MoReSe4 (Cm), 2D form, layer count 2 / DFT (PBEsol) / calculated band gap: 0.00 eV
ordered Ga0.5Al0.5Sb (010) surface (Pmc21), 22.5 Å thin film / HSE06@PBE / calculated band gap: 1.09 eV
hexagonal yttrium oxysulphide (P-3m1) / DFT (PBEsol) / calculated band gap: 2.88 eV [observed: band gap = 4.6 eV]
NiCo2Si6 (Immm), (100) surface, 7.5 Å film / DFT (PBEsol) / calculated band gap: 0.00 eV
yttrium platinum antimonide (110) surface (F-43m), 4.6 Å thin film / DFT (PBEsol) / calculated band gap: 0.18 eV [observed: bulk YPtSb (F-43m): band gap = 0.16 eV (high-temperature resistivity)]
BaCu2As2 (I4/mmm), (101) surface, 7.9 Å film / DFT (PBEsol) / calculated band gap: 0.00 eV
CaPbHfTiO6 (Pm) / hybrid DFT (HSE06) / calculated band gap: 4.30 eV
α-quartz germania (0001) surface (P3221), 5.7 Å thin film / HSE06@PBE / calculated band gap: 3.61 eV [observed: bulk GeO2 (hexagonal, quartz type, P3121): band gap = 6.6 eV]
TaWTe2S2, sheet / MS2 / calculated band gap: 0.00 eV
VWSi4 (110) surface (C2/m), 5.9 Å thin film / DFT (PBE) / calculated band gap: 0.00 eV
NiAl2 (P-3m1) / LDA (VWN) / calculated band gap: 0.00 eV
SrSnP, (100) thin film, film thickness ~9 Å, plane indexed on the ordered lattice, Sb replacing the outermost Sn atoms / DFT (PBEsol) / calculated band gap: 0.00 eV
Ga5AlAs6 (Cm) / HSE06@PBE / calculated band gap: 1.06 eV
3C-silicon carbide (110) surface, 6.2 Å film with H-terminated surfaces / HSE06@PBE / calculated band gap: 3.44 eV [observed: bulk SiC (3C, F-43m): band gap = 2.2 eV (298 K)]
ordered Sn0.5Si0.5O2 (Pmn21) / DFT (PBE) / calculated band gap: 1.71 eV
PtPb4 (Ccce) / DFT (PBEsol) / calculated band gap: 0.00 eV [observed: PtPb4 (tetragonal, related to C16, P4/nbm): band gap = 0 eV (a metal, no gap)]